Calculated properties

At the PET-OMat-S (machine-learned potential) level, Bi$_3$V$_3$N$_8$ (Pm) shows a B$_0$ of 55 GPa.
According to LDA (VWN), Ag$_2$MnN$_2$ (P$\bar{3}$m1) has a total magnetic moment per atom of 0.46 Bohr magnetons per atom.
According to DFT (LDA), ordered MoS$_{1.5}$Se$_{0.5}$ (P3m1) has a calculated energy band gap of 0.00 eV. As measured, MoS1.5Se0.5 (alloy, P63/mmc) has an optical gap of 1.79 eV (1 layer, photoluminescence).
At the Buckingham (force field) level, anatase titanium dioxide (+1% biaxial strain in the (001) plane) shows an energy relative to the unstrained structure of 2.955 meV per atom and an average in-plane stress (tensile positive) of 4.125 GPa.
According to DFT (PBE), Sc$_2$Ta$_2$Al$_3$GaSi$_4$ (C2) (-3% biaxial strain in the (001) plane) has an a of 8.835 angstrom, a b of 8.362 angstrom, a unit-cell parameter c of 5.171 angstrom, a crystal density of 6.214 g/cm^3, an average nearest-neighbour interatomic distance of 2.628 angstrom and a shortest Ga nearest-neighbour distance of 2.641 angstrom.
According to DFT (LDA), WMo (Cmmm) has a mean atomic volume of 15.3 Å^3/atom.
According to DFT (PBE), Ni2Mo (P63/mmc) (remark: doubtful) has a crystal density of 9.620 g/cm^3.
According to MACE-MPA-0 (machine-learned potential), α-quartz germanium dioxide has a ΔH$_f$ of -1.79 eV per atom. Measurements on it find a formation enthalpy of -551 kJ/mol (hexagonal, 298 K).
At the DFT (PBE) level, V$_2$AlO$_4$ (I4$_1$/amd) (-1.5% biaxial strain in the (001) plane, other dimensions held) shows an average nearest-neighbour interatomic distance of 1.848 angstrom, a shortest O nearest-neighbour distance of 1.770 angstrom and a longest O bond length in the first coordination shell of 1.770 angstrom.
At the DFT (PBEsol) level, a sheet of ordered WTe$_{0.75}$S$_{1.25}$ (+0.75% biaxial strain in its plane) (remark: doubtful) shows a vacuum work function of 5.15 eV.
According to DFT (PBEsol), Ba$_2$FeVO$_6$ (Pmm2) (-2.4% uniaxial strain along [100]) has a calculated energy band gap of 0.00 eV.
According to DFT (PBEsol), LiSbS$_2$ (Pmmm) (at 4 GPa) has a longest Li bond length in the first coordination shell of 2.327 angstrom and a relative volume change of -7.686 %.
According to GLLB-SC, a sheet of aluminum monoselenide has a hole effective mass (harmonic mean over directions) of 0.785 m_0.
At the DFT (PBEsol) level, ordered Ta$_{0.5}$Nb$_{0.5}$Si (R$\bar{3}$m) (at 20 GPa) shows an a of 3.490 angstrom, a unit-cell parameter c of 17.09 angstrom, a crystal density of 9.120 g/cm^3, an average nearest-neighbour interatomic distance of 2.466 angstrom, a shortest Si nearest-neighbour distance of 2.465 angstrom and a longest Si bond length in the first coordination shell of 2.470 angstrom.
According to DFT (PBEsol), CoNi$_3$B$_2$ (Fmm2) (-2% uniaxial strain along [001]) has a total magnetic moment per atom of 0.12 Bohr magnetons per atom.
At the PET-OMat-S (machine-learned potential) level, Fe4Co5Ni (P4/mmm) shows an elastic stiffness c44 of 122.7 GPa and a VRH Poisson's ratio of 0.331.
According to HSEsol, Pb$_3$Sn$_2$ZnS$_6$ (P4mm) (at 0.5 GPa) has a calculated energy band gap of 0.53 eV.
At the rigid-ion Morse (force field) level, Mg3Zn2O5 (R-3m) (+3.38% shear strain between [1-100] and [11-20]) shows an energy relative to the unstrained structure of 3.539 meV per atom and a shearing stress (τ) of 3.595 GPa.
According to vdW-DF-cx, 4H-germanium has a VRH shear modulus G of 40.34 GPa, a Hill Young's modulus E$_H$ of 99.85 GPa, an elastic stiffness c11 of 119.9 GPa, an elastic stiffness c12 of 38.46 GPa, an elastic stiffness c13 of 27.38 GPa and an elastic stiffness c33 of 145.0 GPa. In experiments on Ge (Fd-3m), the shear modulus is 55.3 GPa and the Young's modulus is 128 GPa.
At the DFT (PBE) level, RbBiO$_3$ (Pm$\bar{3}$m) shows a DOS within ~0.2 eV of E$_F$ of 0.411 states/eV per atom.
According to PET-OMAD-S (machine-learned potential), AgMo$_3$ (Pm$\bar{3}$m) has a mean atomic volume of 15.4 Å^3/atom.
According to GW (G0W0 from PBE), YScInN$_3$ (Imm2) has a calculated smallest direct gap of 2.400 eV.
According to DFT (PBEsol), Bi (Im-3m) has a DOS within ~0.2 eV of E$_F$ of 0.640 states/eV per atom and a Fermi velocity averaged over the Fermi surface of 13.82 10⁵ m/s.
At the PET-OMAD-S (machine-learned potential) level, Ta$_2$NbMoC$_4$ (Cm) shows a ΔH$_f$ of -0.48 eV per atom.
According to DFT (PBE), GeSb$_2$Se$_4$ (I$\bar{4}$m2) (at 4 GPa) has a mean atomic volume of 25.0 Å^3/atom.
According to DFT (PBEsol), BaSrZr$_2$O$_6$ (Pmm2) has a wavenumber of the lowest-lying optical phonon at the Brillouin zone centre (negative if imaginary) of 49.42 cm-1.
According to DFT (PBE), MnZnTiO$_4$ (Imma) (-0.75% uniaxial strain along [001]) has a total magnetic moment per atom of 0.70 Bohr magnetons per atom.
According to PBE+D3(BJ), WMoSe$_2$Te$_2$ (P3m1) (+1.5% biaxial strain in the (0001) plane) (remark: doubtful) has a static dielectric constant of 16.7.
According to bond-order (force field), ordered CdSe$_{0.5}$Te$_{0.5}$ (R3m) (+3% biaxial strain in the (0001) plane) has an energy relative to the unstrained structure of 13.70 meV per atom and an average in-plane stress (tensile positive) of 2.319 GPa.
At the LDA (VWN) level, Ni$_3$Cu$_3$Sn$_2$ (R3m) (at 4.5 GPa) shows a DOS within ~0.2 eV of E$_F$ of 0.439 states/eV per atom.
According to DFT (PBEsol), ZrAgZnC$_2$ (I$\bar{4}$m2) (at 3 GPa) has a DOS within ~0.2 eV of E$_F$ of 0.427 states/eV per atom.
At the Stillinger-Weber (force field) level, Hg$_6$S$_5$Se (P3m1) shows an elastic stiffness c44 of 20.90 GPa, a VRH Poisson's ratio of 0.342, a longitudinal wave velocity of the polycrystalline aggregate of 3.513 km s⁻¹, a transverse sound velocity v$_t$ of the polycrystalline aggregate of 1.724 km s⁻¹ and a θ$_D$ from elastic constants of 195.6 K.